Calculated properties

Within GGA-PBEsol, BaNiPdGa [P2/m] (1 + 1 superlattice) is found to have a computed energy band gap of 0.0 eV.
Within GGA-PBEsol, Sr2In2Sn3 [C2/m, #12] is found to have a computed energy band gap of 0.0 eV.
A freestanding sheet of HfBiTe (bilayer, 0° twist, Te atop Te) was studied in rev-vdW-DF2, where its computed energy band gap equals 0.0 eV.
CrMoP2 [P-6m2, #187] ((2+2) SL) was studied in r²SCAN+rVV10, where its computed energy band gap equals 0.0 eV.
CdHgAs2P2 [C2, #5] ((1+1) SL) was studied in GGA-PBEsol, where its computed energy band gap equals 0.0 eV.
WBC [P2/c] (2 + 2 superlattice) was studied in HISS, where its computed energy band gap equals 0.0 eV.
In the lab, RuB2 (Pmmn) shows a band gap of 0 eV (a metal, no gap). RuB2 [Pmmn] was studied in PBEsol+DMFT, where its computed energy band gap equals 0.0 eV.
Within HSE12s, IrRh2Ga3 [P4/mmm, #123] is found to have a computed energy band gap of 0.0 eV.
Rh2SnSiS2 [P-1, #2] ((4+4) SL) was studied in HSE, where its computed energy band gap equals 0.3 eV.
Within r²SCAN, LaYPt4Ga4 [P4/nmm, #129] ((2+2) SL) is found to have a computed energy band gap of 0.0 eV.
BaCaCu2AsSb [Pmm2, #25] ((2+2) SL) was studied in r²SCAN, where its computed energy band gap equals 0.0 eV.
Within HSE, Cs2Cd2SbBi [P4mm, #99] is found to have a computed energy band gap of 0.0 eV.
Within PBEsol+D3(BJ), LaAg2Pb2 [I4/mmm, #139] is found to have a computed energy band gap of 0.0 eV.
TaNbRu2Co2Al2 [P-4m2, #115] ((1+1) SL) was studied in HSE, where its computed energy band gap equals 0.0 eV.
Within HSE, YLu [P-6m2] (1 + 1 superlattice) is found to have a computed energy band gap of 0.0 eV.
When TaN (ε, hexagonal, P-62m) is measured, the band gap is 0 eV (a metal, no gap). Within WC, tantalum nitride (TaN) [P63/mmc, #194] is found to have a computed energy band gap of 0.0 eV.